First-principles data

Calculations on monoclinic WO₃ (P2₁/c, monoclinic) (+1.6% biaxial strain parallel to (001)) with PET-OMat-S (machine-learned potential) (remark: doubtful) yield a volume per atom of 15 A^3/atom. When unstrained WO3 (P21/c) is measured, the volume is 13.24 Å³/atom (diffraction). Calculations on ZrHfMo4N6 (P-3m1) (-3% uniaxial strain along [0001]) with DFT-PBEsol yield a volume per atom of 10 A^3/atom. Calculations on Nb₄TaN₅ (P-6m2, hexagonal) with PET-OMAD-S (machine-learned potential) yield a volume per atom of 11 A^3/atom. Calculations on SnSiO₄ (Cmmm, orthorhombic) (-1.2% biaxial strain parallel to (010)) with RPBE yield a volume per atom of 10 A^3/atom. Calculations on LaLiGeP₂ (Pmmm, orthorhombic) with PET-OMAD-S (machine-learned potential) yield a volume per atom of 19 A^3/atom. With DFT-PBEsol, we obtain for anatase-type ZrO₂ (-0.75% [001] uniaxial strain) a volume per atom of 14 A^3/atom. Experimentally, unstrained ZrO2 (P21/c) has a volume of 11.88 Å³/atom (diffraction). With revPBE, we obtain for TiAl₂MgO₆ (R-3, rhombohedral) a volume per atom of 10 A^3/atom. Calculations on AlScGaInO₆ (Cm, monoclinic) (-0.75% biaxial strain parallel to (001)) with MACE-MPA-0 (machine-learned potential) yield a volume per atom of 12 A^3/atom. With PET-MAD-S 1.6 (machine-learned potential), we obtain for rutile-type IrO₂ (+1% biaxial strain parallel to (110)) a volume per atom of 11 A^3/atom. Experimentally, unstrained IrO2 (P42/mnm) has a volume of 10.68 Å³/atom (diffraction). Calculations on 1T-VTe₂ (P-3m1, trigonal) with DFT-PBEsol yield a volume per atom of 24 A^3/atom. When VTe2 (C2/m) is measured, the volume is 24.47 Å³/atom (diffraction). Calculations on Mo₃NbN₄ (P2/m, monoclinic) with DFT (r2SCAN) yield a volume per atom of 10 A^3/atom. With PET-OMAD-S (machine-learned potential), we obtain for InS (I4/mcm, tetragonal) a volume per atom of 24 A^3/atom. Experiment gives InS (Pnnm) a volume of 23.29 Å³/atom (diffraction). Calculations on Al₈Cu₄AgIr₃ (Cm, monoclinic) with PET-OMAD-S (machine-learned potential) yield a volume per atom of 15 A^3/atom. Calculations on C14 VBe₂ (P6₃/mmc, hexagonal) with PET-OMat-S (machine-learned potential) yield a volume per atom of 10 A^3/atom. With PBE+D3(BJ), we obtain for Sb₂CO₅ (Imm2, orthorhombic) a volume per atom of 13 A^3/atom. Calculations on PtS (P42/m) with DFT-PBE yield a volume per atom of 17 A^3/atom. As measured, PtS (P42/mmc) has a volume of 18.36 Å³/atom (diffraction). Calculations on pyrochlore Lu2Ti2O7 (Fd-3m) with DFT-PBEsol yield a volume per atom of 11 A^3/atom. With MACE-MPA-0+D3(BJ) (machine-learned potential), we obtain for MgSn5O6 (Cm) (at 10 GPa) a volume per atom of 15 A^3/atom. With PBEsol+U, we obtain for Ti₂SrBaO₆ (Fm-3m, cubic) a volume per atom of 12 A^3/atom. Calculations on alpha-BeSO₄ with MACE-MPA-0 (machine-learned potential) yield a volume per atom of 12 A^3/atom. Experiment gives it a volume of 11.59 Å³/atom (diffraction). With r2SCAN+rVV10, we obtain for MoWTeSe₃ (P1, triclinic) a volume per atom of 22 A^3/atom. With LAK, we obtain for Sn₃Lu₂La₂ (P-6m2, hexagonal) (external pressure of 1.5 GPa) a volume per atom of 38 A^3/atom. Calculations on V₂TaN₃ (P-6m2, hexagonal) with DFT (r2SCAN) yield a volume per atom of 9 A^3/atom. With DFT-PBE, we obtain for SnSi₅C₆ (P3m1, trigonal) a volume per atom of 11 A^3/atom. Calculations on Zr₂NP (R-3m, rhombohedral) with DFT-PBE yield a volume per atom of 15 A^3/atom. With SevenNet-0 (machine-learned potential), we obtain for NiPtSi₂ (Pmn2₁, orthorhombic) (+1% [010] uniaxial strain) a volume per atom of 14 A^3/atom. Calculations on Ti₂TaZrSi₄ (Pmm2, orthorhombic) (external pressure of 12 GPa) with revTPSS yield a volume per atom of 14 A^3/atom. Calculations on Co₂Hf₃Si₃ (Cmcm, orthorhombic) with SevenNet-0 (machine-learned potential) yield a volume per atom of 15 A^3/atom. With Stillinger-Weber (force field), we obtain for Zn₂Hg₃Cd₃Se₈ (Cmm2, orthorhombic) (+1.6% biaxial strain parallel to (001)) a volume per atom of 27 A^3/atom. Calculations on CrLaGe₂ (Cmcm, orthorhombic) with DFT-PBEsol yield a volume per atom of 21 A^3/atom. Calculations on Mg₅S₃Se₂ (R3m, rhombohedral) with PBEsol+D3 yield a volume per atom of 24 A^3/atom. Calculations on Nb₃TaN₄ (C2/m, monoclinic) with DFT (r2SCAN) yield a volume per atom of 11 A^3/atom.